CoIn2 (Fddd): calculated and measured properties

Volume. Calculations give 17.79 Å³/atom with HSE12s, 18.66 Å³/atom with PET-OMat-S (machine-learned potential), 17.66 Å³/atom with PBEsol, 17.57 Å³/atom with HISS, 17.77 Å³/atom with r²SCAN+rVV10, 18.69 Å³/atom with PBE, 18.48 Å³/atom with r2SCAN, 18.43 Å³/atom with MACE-MPA-0 (machine-learned potential) and 17.91 Å³/atom with HSE06. Experiment gives 18.46 Å³/atom (diffraction).

Density. Calculations give 8.55 g/cm³ with PBE, 8.78 g/cm³ with r²SCAN+rVV10, 8.64 g/cm³ with r2SCAN and 9.04 g/cm³ with PBEsol. Experiment gives 8.68 g/cm³ (CuMg2 type).